First-principles data

Q: What does DFT-HSE06 give for a (010) thin film of BaSr₂FeO₅ (approximately 12 Å thick, indexed in the ordered unit cell, with S on the outermost O sites) (remark: doubtful)?
A: The ionization potential (IP) is 4.5 eV.

Q: What does DFT-PBEsol give for Au₃Cu₇ (C2/m)?
A: The density of states within about 0.2 eV of the Fermi energy is 0.286 states/eV per atom, the GH is 49.54 GPa, the modulus of elasticity (Hill average) is 135.5 GPa, the Poisson's ratio νH in the Hill approximation is 0.368, the speed of sound (longitudinal, polycrystalline) is 4.250 km s⁻¹ and the aggregate shear-wave velocity VS is 1.944 km s⁻¹.

Task: estimate the LDA+U result for NpO (Fm3̄m).
Answer: magnetization M 1.8 μB per atom

Task: estimate the DFT-PBEsol result for a tin-on-arsenic substitution (site 1 of 5) in ordered In₀.₈₇₅Al₀.₁₂₅As₀.₆₂₅Sb₀.₃₇₅ (Pm) (1-in-10 replacement) (remark: doubtful).
Answer: net μ_spin per cell 0.255 μ_B and maximum site-projected spin moment 0.046 μ_B

Task: estimate the DFT-PBEsol result for Ti₄GeN₂O (Amm2).
Answer: computed band gap Eg 0.0 eV

Task: estimate the DFT-PBEsol result for a (100)-oriented surface of ordered Cs₀.₅Li₀.₅CuBr₂ (I222) (9.8-Å-thick slab).
Answer: surface energy per unit area 0.2 J m-2

Task: estimate the DFT-r2SCAN result for a chlorine-on-oxygen substitution in cubic perovskite BaNbO₃ (1-in-24 replacement).
Answer: substitution energy E_sub 4.7 eV

Task: estimate the DFT-HSE06 result for a (100)-oriented surface of Pd₇SnGe₂ (I4/mmm) (8.0-Å-thick slab).
Answer: computed band gap Eg 0.0 eV

Q: What does optB88-vdW give for LaY₅Bi₆ (C2/m) (remark: doubtful: it includes the strain energy of another functional's geometry)?
A: The formation energy per atom is -1.0 eV per atom.

Q: What does DFT-HSE06 give for a (100)-oriented surface of Zr₂ZnN (Cmcm) (8.1-Å-thick slab)?
A: The density of states within about 0.2 eV of the Fermi energy is 0.482 states/eV per atom.

Q: What does DFT-r2SCAN give for a (100) thin film of Ru₅Rh (~12 Å slab cut parallel to the {10-11} planes of the hexagonal parent structure)?
A: The density of states within about 0.2 eV of the Fermi energy is 0.963 states/eV per atom.

Q: What does DFT (LDA) give for a (101̄0)-oriented surface of Mg₂Si (P6̄2m) (18.2-Å-thick slab) (remark: doubtful: it includes the strain energy of another functional's geometry)?
A: The surface energy per unit area is 1.0 J m-2.

Task: estimate the DFT-r2SCAN result for ScAuSn (P63mc).
Answer: computed band gap Eg 0.0 eV

Q: What does PET-OMat-S (machine-learned potential) give for RhPd (P3m1)?
A: The formation energy per atom is 0.0 eV per atom.

Task: estimate the SG4 result for a (001)-oriented surface of NaCdAs (Pnma) (12.0-Å-thick slab) (remark: doubtful: it includes the strain energy of another functional's geometry).
Answer: surface energy per unit area 0.5 J m-2

Task: estimate the SevenNet-0 (machine-learned potential) result for La₆Ga₂BC (Cm).
Answer: B0 36 GPa

Q: What does r2SCAN+SOC give for a (001)-oriented surface of Au₄Cu₄Ge (I4/mmm) (7.5-Å-thick slab)?
A: The work function Φ is 4.9 eV.

Q: What does rVV10 give for a neutral La vacancy in LaHCl2 (P63/mmc) (32-atom cell)?
A: The net μ_spin per cell is 1 μ_B and the maximum site-projected spin moment is 0.452 μ_B.

Task: estimate the DFT-HSE06 result for a (001)-oriented surface of Au₄Cu (I4/mmm) (9.7-Å-thick slab) (remark: doubtful: it includes the strain energy of another functional's geometry).
Answer: surface energy per unit area 0.9 J m-2
Experiment gives Cu0.2Au0.8 (alloy) a mean surface energy of 1.14 J/m² (1123 K).

Q: What does PET-OMat-S (machine-learned potential) give for Cr₁₂Fe₂Ru (I4/m)?
A: The V/N is 12 A^3/atom.

Task: estimate the HSE06+D3(BJ) result for a mercury-on-indium substitution (site 1 of 4) in ordered In₀.₅Ga₀.₅Se₀.₈₇₅Te₀.₁₂₅ (Pm) (1-in-8 replacement) (remark: doubtful: it includes the strain energy of another functional's geometry).
Answer: substitution energy E_sub 1.4 eV

Task: estimate the DFT-HSE06 result for MgTa2Se2S2 (Pnnm).
Answer: computed band gap Eg 0.8 eV

Q: What does DFT-PBEsol give for a bismuth-on-silicon substitution (next to 1 Mo, 5 Si, 2 V and 2 W) in ordered VW₀.₅Mo₀.₅Si₄ (P2/m) (1-in-16 replacement)?
A: The density of states within about 0.4 eV of the Fermi energy is 0.309 states/eV per atom.

Q: What does BLYP+D3 give for a (100)-oriented surface of ordered CdS₀.₅Te₀.₅ (Pmn2₁) (13.1-Å-thick slab)?
A: The ionization potential (IP) is 5.2 eV.

Task: estimate the DFT-HSE06 result for a germanium-on-silicon substitution (next to 6 Ti) in WTi₅C₄Si₂ (P3m1) (1-in-8 replacement).
Answer: substitution energy E_sub -0.1 eV

Task: estimate the DFT-r2SCAN result for a (112̄0)-oriented surface of CoAg₃Cu₂ (P3m1) (5.4-Å-thick slab).
Answer: average nearest-neighbor distance 2.508 angstrom, slab thickness d between the centres of the outermost atoms 4.324 angstrom and separation of the closest pair of atoms 2.240 angstrom

Task: estimate the PET-MAD-S 1.6 (machine-learned potential) result for Nb₂VWC₃ (R3m).
Answer: formation energy per atom -0.4 eV per atom

Q: What does DFT-PBEsol give for a (101̄0) thin film of ScPtSn (~8 Å thick)?
A: The work function Φ is 4.8 eV.

Task: estimate the DFT-r2SCAN result for a (101)-oriented surface of Hf₄ZnGa (P4/mcc) (4.0-Å-thick slab).
Answer: density of states within about 0.2 eV of the Fermi energy 1.078 states/eV per atom

Task: estimate the DFT-r2SCAN result for a magnesium-on-silicon substitution in TiSi₂ (P3₂12) (1-in-18 replacement).
Answer: density of states within about 0.4 eV of the Fermi energy 0.458 states/eV per atom

Task: estimate the PBEsol+DMFT result for WRu₃ (I4/mmm).
Answer: computed band gap Eg 0.0 eV

Q: What does HISS give for a (010)-oriented surface of Ga₂SeTe₂ (Cc) (14.0-Å-thick slab)?
A: The computed lowest direct bandgap is 1.702 eV.
As measured, bulk Ga2SeTe2 (defect zincblende, vacancies without long-range order, F-43m) has a band gap of 1.27 eV (optical transmission and reflectance).